crystal  symmetry  case  method  remark  result  experiment
GdLaSi₄  #119  -  DFT-LDA  -  N(E) within ~0.2 eV of EF 0.608 states/eV per atom; spin polarization near EF -14.57 %; largest on-site spin moment 6.842 Bohr magnetons  -
In₂AlP₃  #119  -  GFN1-xTB (tight binding)  -  atomic volume 24.6 Å^3/atom  -
Al₃P₂As  #156  under uniaxial strain of +0.5% in the [0001] direction  DFT (PBE)  -  strain energy Es 0.230 meV/atom; uniaxial stress (+ tensile, − compressive) 0.685 GPa  -
MgCo₇O₈  #156  -  rigid-ion Morse (force field)  not the ground state  lowest zone-centre optic mode frequency (negative when imaginary) 43.75 cm-1  -
ordered Sn₀.₂₅Si₀.₇₅  #156  -  DFT (PBE)  doubtful: the gap is so narrow that the bands may be crossed or inverted  calculated min. direct gap 0.038 eV  -
ordered Ge₀.₂₅Si₀.₇₅C  #156  biaxially strained by -1.5% in the (0001) plane  GFN1-xTB (tight binding)  -  atomic volume 11.3 Å^3/atom  -
CaPCl  #107  -  DFT (PBEsol)  -  formation enthalpy -0.85 eV/atom  -
GeSi₂  #8  -  GFN1-xTB (tight binding)  doubtful: the gap is so narrow that the bands may be inverted  directionally averaged hole effective mass (harmonic mean) 0.266 m₀  -
InB₇N₈  #35  at 4 gigapascals  DFT-LDA  doubtful: the k-points may have missed a band edge, or a crossing of bands  conduction-band effective mass 0.85 m₀  -
Co₂Ta₂VO₈  #15  -  PBE+U  -  net magnetic moment μ 0.00 μB/atom  -
ordered W₀.₂₅Mo₀.₇₅N  #164  biaxially strained by -2% in the (0001) plane  DFT (PBEsol)  -  N(E) within ~0.2 eV of EF 0.365 states/eV per atom; strain energy Es 19.45 meV/atom; avg. in-plane stress (+ = tension) -16.39 GPa  -
Fe₃PtPdNi  #25  -  revPBE  -  net magnetic moment μ 1.66 μB/atom  -
wurtzite GaP  #186  under uniaxial strain of +1.2% in the [11-20] direction  PET-OMAD-S (machine-learned potential)  -  atomic volume 20.2 Å^3/atom  unstrained GaP (F-43m): volume 20.24 Å³/atom (diffraction)
Ge₂Bi₂Te₅  #160  -  DFT-LDA  -  atomic volume 30.3 Å^3/atom  -
BaCdSbF  #129  -  PBE0@PBE  -  calculated min. direct gap 1.486 eV  -
β-GaSe  -  biaxially strained by +2% in the (0001) plane  DFT-LDA  -  calculated min. direct gap 0.332 eV  unstrained GaSe (P63/mmc): smallest direct gap 1.97 eV (powder, diffuse reflectance)